formula, symmetry, lab value, method, cell volume per atom [Å^3/atom]
zinc blende InSb, "F-43m, #216", volume = 33.98 Å³/atom (diffraction), r²SCAN+rVV10, 34.7
GaCu5O3S, "Pca21, #29", -, r²SCAN+rVV10, 13.6
ZrHfFeS5, "P2/c, #13", -, r²SCAN+rVV10, 21.7
BiIrZr, "F-43m, #216", -, r²SCAN, 22.3
TiCoZnSb2, Aem2, -, r²SCAN+rVV10, 19.9
Rh4Mn3Hf, "Im-3m, #229", -, r²SCAN, 14.8
FeTe, "P63/mmc, #194", volume = 17.67 Å³/atom (diffraction), r²SCAN, 20.9
Ru2P2Se, "P21, #4", -, r²SCAN+rVV10, 15.2
GeMoO4, "P-421m, #113", -, r²SCAN, 10.3
WC-type MoN, P-6m2, MoN (P63mc): volume = 10.01 Å³/atom (diffraction), r²SCAN, 10.1
YZr2Te3, Imm2, -, r²SCAN+rVV10, 25.6
AgCuCdGeSe4, I-4, -, r²SCAN+rVV10, 24.3
ThTaN3, Pnma, -, B3LYP, 13.4
Cu2PF, "P-1, #2", -, r²SCAN+rVV10, 13.3
Lu2ZnO4, Pmn21, -, r²SCAN, 13.4
CrSiO3, Fmmm, -, r²SCAN+U, 12.7
Re4Ge3, "I-43d, #220", -, r²SCAN, 15.2
ErYO6Se, "P21/c, #14", -, r²SCAN+rVV10, 13.2
GaSc3O4, "P21/c, #14", -, r²SCAN, 13.0
FeGe2, "C2/m, #12", -, r²SCAN, 16.2
InSiPS2, "P222, #16", -, r²SCAN, 25.8
Cr6PdGa4, P4/mmm, -, r²SCAN, 13.8
CrGa2O5, "C2/m, #12", -, r²SCAN+U, 11.6
MgSi3, "P21/m, #11", -, r²SCAN, 19.8
SnAlMn4Ge, "P3m1, #156", -, r²SCAN, 16.0
IrCr2Se5, "P21/m, #11", -, r²SCAN+rVV10, 19.8
La2V5Sb3, P-3m1, -, r²SCAN+rVV10, 23.6
Mg4Si, "P4/nmm, #129", -, r²SCAN, 21.9
SnSi6, P63/mmc, -, r²SCAN, 20.8
SnNiO3, "Pmn21, #31", -, r²SCAN+U+rVV10, 10.9
HfNiSe4, "P2, #3", -, r²SCAN+rVV10, 21.6
W4Zn3, P321, -, r²SCAN, 15.3